HfPdGe (Cmc21); r2SCAN; lattice constant a: 4.270 Å; b lattice parameter: 7.393 Å; lattice parameter c: 6.629 Å; density: 11.35 g/cc; avg. NN distance rNN: 2.613 Å; average distance between Hf and its 14 nearest neighbours: 3.033 Å
InZnScY (P4_2/mmc, No. 131); r2SCAN; lattice constant a: 5.017 Å; lattice parameter c: 7.221 Å; density: 5.739 g/cc; avg. NN distance rNN: 3.091 Å; average distance between Y and its 8 nearest neighbours: 3.091 Å
Sr4GeS5 (I4, No. 79), point defect La_Sr, 1 in every 16 substituted; r2SCAN (remark: doubtful: the cells may differ in a second way, such as a distortion that only some of them made, so their differences needn't come from the stated change); lattice constant a: 9.450 Å; lattice parameter c: 5.989 Å; per-atom volume change ΔV/V0: 0.412 %
Ga3In3SSe5, free-standing 2D crystal; r2SCAN; lattice constant a: 3.864 Å; b lattice parameter: 20.15 Å; z_max − z_min of the atomic positions: 5.434 Å
CuNi3Ti2 (P-3m1, No. 164); r2SCAN; lattice constant a: 4.145 Å; lattice parameter c: 4.995 Å; density: 7.492 g/cc; avg. NN distance rNN: 2.451 Å; minimum atomic pair distance r_min: 2.428 Å
VSiSb (P4/nmm), Nb substituting for V, 1 in 8; r2SCAN; lattice constant a: 3.558 Å; lattice parameter c: 7.865 Å; average distance from the dopant site to its 9 nearest neighbors: 2.748 Å; per-atom volume change ΔV/V0: 1.695 %
Y2SiS (I41/amd); r2SCAN; lattice constant a: 5.705 Å; lattice parameter c: 11.45 Å; density: 4.243 g/cc; avg. NN distance rNN: 2.853 Å; minimum atomic pair distance r_min: 2.853 Å
Hf3Pt2S3Se7 (P3m1); r2SCAN+D3(BJ); lattice constant a: 3.683 Å; lattice parameter c: 28.82 Å
Zn3AuMg2 (R-3m, No. 166), point defect Cu_Mg, 1 in every 8 substituted; r2SCAN; lattice constant a: 5.106 Å; lattice parameter c: 13.00 Å; average distance from the dopant site to its 16 nearest neighbors: 3.054 Å; per-atom volume change ΔV/V0: -1.460 %
PtCo4Mo (F-43m, No. 216), point defect W_Mo, 1 in every 4 substituted; PBEsol; lattice constant a: 6.523 Å; average distance from the dopant site to its 16 nearest neighbors: 2.732 Å; per-atom volume change ΔV/V0: -0.062 %
SnCdCu2Te4 (I-42m, No. 121), point defect Ca_Cu, 1 in every 8 substituted; r2SCAN; lattice constant a: 6.342 Å; lattice parameter c: 12.56 Å; average distance from the dopant site to its 4 nearest neighbors: 2.993 Å; per-atom volume change ΔV/V0: 4.411 %
W2NCl8 (P-1), F substituting for Cl (site 4 of 4), 1 in 24; r2SCAN+rVV10; lattice constant a: 6.171 Å; b lattice parameter: 6.292 Å; lattice parameter c: 6.945 Å; avg. dopant–NN distance: 1.856 Å; per-atom volume change ΔV/V0: -1.022 %
BiScS3 (P2_1/m, No. 11); HSE06; lattice constant a: 6.389 Å; b lattice parameter: 3.830 Å; lattice parameter c: 11.21 Å
AgSc3Cd2 (P4/mmm, No. 123); r2SCAN; lattice constant a: 3.470 Å; lattice parameter c: 10.56 Å; density: 6.105 g/cc; avg. NN distance rNN: 3.001 Å; average distance between Cd and its 14 nearest neighbours: 3.237 Å
Au3In4Sb2 (P3m1), Zn substituting for Au (next to 7 In and 1 Sb), 1 in 12; r2SCAN; lattice constant a: 4.663 Å; lattice parameter c: 11.78 Å; average distance from the dopant site to its 8 nearest neighbors: 2.829 Å; per-atom volume change ΔV/V0: -0.201 %
Ag2Ba3 (R-3, No. 148), point defect Ca_Ba (14-fold site), 1 in every 18 substituted; r2SCAN; lattice constant a: 10.55 Å; lattice parameter c: 19.23 Å; average distance from the dopant site to its 14 nearest neighbors: 3.763 Å; per-atom volume change ΔV/V0: -0.572 %
InSb3S2Te4 (P1, No. 1); rVV10; lattice constant a: 4.253 Å; b lattice parameter: 7.378 Å; lattice parameter c: 10.23 Å
InNi2U2 (P4/mbm, No. 127), point defect Al_In, 1 in every 6 substituted; PBEsol; lattice constant a: 7.355 Å; lattice parameter c: 3.341 Å; average distance from the dopant site to its 14 nearest neighbors: 3.093 Å; per-atom volume change ΔV/V0: -0.792 %
Co7Ti4Ge6 (Im-3m, No. 229); r2SCAN; lattice constant a: 7.593 Å
chalcopyrite magnesium germanium diarsenide, point defect Ni_Ge, 1 in every 8 substituted; r2SCAN; lattice constant a: 5.968 Å; lattice parameter c: 10.93 Å; average distance from the dopant site to its 4 nearest neighbors: 2.285 Å; per-atom volume change ΔV/V0: -1.372 %
GaAl5As3Sb3 (Pm), Ti substituting for Al (site 2 of 5), 1 in 20; r2SCAN; lattice constant a: 7.249 Å; b lattice parameter: 4.202 Å; lattice parameter c: 10.26 Å; average distance from the dopant site to its 4 nearest neighbors: 2.598 Å; per-atom volume change ΔV/V0: 0.425 %
thortveitite-type indium digermanate; HSE06; lattice constant a: 6.684 Å; b lattice parameter: 8.848 Å; lattice parameter c: 4.951 Å; density: 5.660 g/cc; avg. NN distance rNN: 1.811 Å; conventional unit cell angle β: 102.6 deg [experiment: a = 6.647, b = 8.773, c = 4.918 Å (300 K, X-ray diffraction, on the paper's own axes)]
Co2TiSc (Fm-3m, No. 225); PBEsol; lattice constant a: 6.005 Å; density: 6.463 g/cc; avg. NN distance rNN: 2.600 Å; average distance between Ti and its 8 nearest neighbours: 2.600 Å
TaCr2 (Fd-3m), Bi substituting for Cr, 1 in 16; r2SCAN; lattice constant a: 6.978 Å; average distance from the dopant site to its 6 nearest neighbors: 2.641 Å; per-atom volume change ΔV/V0: 3.701 %